GeSi3 (space group Fmm2) / DFT (r2SCAN) (remark: without LO-TO splitting) / highest-frequency Γ mode without LO–TO splitting: 509 cm⁻¹; vs experiment: Si0.75Ge0.25 (diamond-type random alloy, Fd-3m): highest zone-centre phonon = 502 cm⁻¹ (film, 300 K, Raman scattering)
rhombohedral ordered Mg0.8Zn0.2O (space group R-3m), +0.8% biaxial strain in the (0001) plane / DFT (PBEsol) (remark: without LO-TO splitting) / highest-frequency Γ mode without LO–TO splitting: 656 cm⁻¹
Sc2Se3 (space group Immm), +1% uniaxial strain along [010] / DFT (PBEsol) (remark: without LO-TO splitting) / highest-frequency Γ mode without LO–TO splitting: 279 cm⁻¹
monoclinic PbSnSr4O8 (space group C2/m), on the lattice of Sr4TiSnO8 / DFT (r2SCAN) (remark: without LO-TO splitting) / highest-frequency Γ mode without LO–TO splitting: 866 cm⁻¹
cubic GaCoOsTi (space group F-43m) / AM05 (remark: without LO-TO splitting) / highest-frequency Γ mode without LO–TO splitting: 265 cm⁻¹
trigonal LuLiSTe (space group P3m1) / LDA+SOC (remark: without LO-TO splitting) / highest-frequency Γ mode without LO–TO splitting: 407 cm⁻¹
Hf2PtSe3Te3 (space group Cm), -2% uniaxial strain along [010] / r2SCAN+D3(BJ) (remark: without LO-TO splitting) / highest-frequency Γ mode without LO–TO splitting: 219 cm⁻¹
cubic InPdRuCd (space group F-43m) / AM05 (remark: without LO-TO splitting) / highest-frequency Γ mode without LO–TO splitting: 189 cm⁻¹
hexagonal Hg3Ni2Zr (space group P6/mmm) / HSE03 (remark: without LO-TO splitting) / highest-frequency Γ mode without LO–TO splitting: 255 cm⁻¹
rhombohedral SnSb2Te4 (space group R-3m) / DFT-LDA (remark: without LO-TO splitting) / highest-frequency Γ mode without LO–TO splitting: 165 cm⁻¹; vs experiment: highest zone-centre phonon = 160.9 cm⁻¹ (Raman scattering)
rhombohedral Ba2TlNaBr6 (space group R3) / DFT (PBEsol) (remark: without LO-TO splitting) / highest-frequency Γ mode without LO–TO splitting: 133 cm⁻¹
trigonal ZnHgMgSe3 (space group P3m1), -3% biaxial strain in the (11-20) plane / hybrid DFT (HSE06) (remark: without LO-TO splitting) / highest-frequency Γ mode without LO–TO splitting: 307 cm⁻¹
tetragonal RbBr2 (space group I4/mmm) / PET-OMAD-S (machine-learned potential) (remark: without LO-TO splitting) / highest-frequency Γ mode without LO–TO splitting: 227 cm⁻¹
tetragonal Cu2Rh4Zr5Hf (space group I4mm), +3% biaxial strain in the (110) plane / PET-OMat-S (machine-learned potential) (remark: without LO-TO splitting) / highest-frequency Γ mode without LO–TO splitting: 214 cm⁻¹
rhombohedral RuLaBa2O6 (space group R-3), +1.5% biaxial strain in the (0001) plane / DFT (r2SCAN) (remark: not the ground state; without LO-TO splitting) / highest-frequency Γ mode without LO–TO splitting: 721 cm⁻¹
trigonal TiSn2S3Se3 (space group P3m1), at 2 GPa / r2SCAN+rVV10 (remark: without LO-TO splitting) / highest-frequency Γ mode without LO–TO splitting: 355 cm⁻¹